DFT results

Compound, Symmetry, System, Theory, Remark, Result, measured
Hf5N4, No. 87, (110) plane strained biaxially by -2.4%, DFT (PBEsol), -, E_strain 23.47 meV per atom; direction-averaged in-plane stress σip (positive for tension) -12.87 GPa, -
CaLi2PH, No. 63, -, r2SCAN meta-GGA, -, formation energy -0.85 eV/atom, -
HfRh2Cu, P4/mmm, -, DFT (PBEsol), -, incompressibility 218 GPa, -
Cu3Cr, No. 139, -, DFT (PBEsol), -, formation energy 0.23 eV/atom, -
CuMn2Ge, No. 123, up-up-down-down antiferromagnetic order, SCAN+rVV10, doubtful, energy difference ΔE with respect to the FM-initialised solution -6.206 meV per Mn atom, -
BaP2O4H4, Ccce, -, DD-r²SCANH, -, calculated energy band gap 8.34 eV, -
C6H5NS3, No. 11, at p = 1 GPa, r2SCAN meta-GGA, doubtful, direction-averaged hole mass mh (harmonic mean) 3.260 m₀, -
Cu2Pd3, No. 166, -, HSE06 hybrid DFT, doubtful: it includes the strain energy of another functional's geometry, formation energy -0.06 eV/atom, -
Ta2PdO6, No. 136, -, PBEsol+DMFT, -, calculated energy band gap 1.76 eV, -
ordered Zr0.5Ti0.5NiSi, No. 160, in the unit cell of ZrTiPt2Si2, DFT (PBEsol), -, calculated energy band gap 0.63 eV, -
SnPt2Zr, No. 131, -, r2SCAN meta-GGA, -, formation energy -0.70 eV/atom, -
Hf3Sr4O10, No. 139, "+1% equibiaxial strain in (110), other strain components zero", r2SCAN meta-GGA, -, mean nearest-neighbor separation 2.208 angstrom; d_min(Hf–first shell) 2.060 angstrom; d_max from Hf to its first coordination shell 2.095 angstrom, -
Ni6IrCo, P4/mmm, -, DFT (PBEsol), -, total magnetic moment per atom 0.74 Bohr magnetons per atom, -
SnS2, No. 166, at p = 2 GPa, HSE06+D3(BJ), -, calculated smallest valence-to-conduction band gap at the same k-point 2.477 eV, SnS2 (P-3m1) at ambient pressure: smallest direct gap 2.88 eV (optical measurement)
delta-Ni2Si, -, uniaxially strained by -1% along [010], SCAN+rVV10, -, electronic density of states near the Fermi level (within about 0.4 eV) 0.385 states/eV per atom, -
AgRh3Ir2, No. 156, uniaxially strained by +1.5% along [0001], PBEsol+SOC, -, electronic density of states near the Fermi level (within about 0.2 eV) 1.282 states/eV per atom, -
ordered Cd0.2Zn0.8Se0.6Te0.4, No. 8, -, vdW-DF3-opt2, -, calculated energy band gap 0.52 eV, -
VTi3S3Se5, No. 156, in the unit cell of Mo3VS3Se5, GAM, -, total magnetic moment per atom 0.08 Bohr magnetons per atom, -
cubic Laves phase Co2Ta, -, -, PBEsol+SOC, -, total magnetic moment per atom 0.22 Bohr magnetons per atom, -
GeCO4, I-4, -, DFT (PBEsol), -, incompressibility 61 GPa, -
TiMnRuAl, F-43m, spins parallel, BLYP, -, total magnetic moment per atom 0.46 Bohr magnetons per atom, -
Ag2CoLa4, No. 12, -, DFT (PBEsol), -, formation energy -0.12 eV/atom, -
SnH4, No. 217, -, SCAN+rVV10, -, direction-averaged hole mass mh (harmonic mean) 0.874 m₀, -
NaCl-type BiLu, -, "-1.5% strain along [001], no Poisson relaxation", DFT (PBEsol), -, softest optical mode frequency at q = 0 (negative if unstable) 119.9 1/cm, -
GaCuAu2, No. 225, in the unit cell of Au2CuSn, DFT (PBEsol), -, calculated energy band gap 0.00 eV, -
SnPbO2, No. 59, in the unit cell of BaSnO2, sX-LDA, -, calculated energy band gap 1.00 eV, -
Pb3Sr2O8, No. 12, -, MACE-MPA-0 (machine-learned potential), -, average volume per atom 17.0 Å³/atom, -
RuCu5, Cmmm, at 5 GPa, SevenNet-l3i5 (machine-learned potential), -, average volume per atom 12.0 Å³/atom, -
MgPb2Se3, No. 71, -, r2SCAN meta-GGA, -, average volume per atom 26.6 Å³/atom, -
Ni4V3Ta, No. 25, -, PET-OMat-S (machine-learned potential), -, incompressibility 198 GPa, -
TaW4Cr4, I4/mmm, +2% biaxial strain in the (001) plane, DFT (PBEsol), -, electronic density of states near the Fermi level (within about 0.2 eV) 0.557 states/eV per atom; E_strain 17.36 meV per atom; direction-averaged in-plane stress σip (positive for tension) 9.775 GPa, -
InAlTeSe2, Cm, -, PET-OMat-S+D3(BJ) (machine-learned potential), -, softest optical mode frequency at q = 0 (negative if unstable) 27.64 1/cm, -